1. CuNi$_{2}$IrO$_{6}$ in P1: r2SCAN+U volume per atom 10.2 Å³ per atom
2. Tl3HoEr2Te6 in C2/m: r2SCAN+rVV10 volume per atom 33.5 Å³ per atom
3. CePd3In2 in Pnma, no. 62: r2SCAN volume per atom 19.8 Å³ per atom; vs experiment: volume 19.53 Å³/atom (diffraction)
4. In$_{4}$SnSe$_{7}$ in Pc: r2SCAN+rVV10 volume per atom 31.0 Å³ per atom
5. IrPt2B2 in C2/m: r2SCAN volume per atom 12.2 Å³ per atom
6. TcSeS in F$\bar{4}$3m: r2SCAN volume per atom 19.0 Å³ per atom
7. Rb$_{5}$KH$_{6}$ in C2/m: r2SCAN+rVV10 volume per atom 25.6 Å³ per atom
8. Cs$_{3}$Tm$_{11}$Te$_{18}$ in C2/m: r2SCAN+rVV10 volume per atom 35.5 Å³ per atom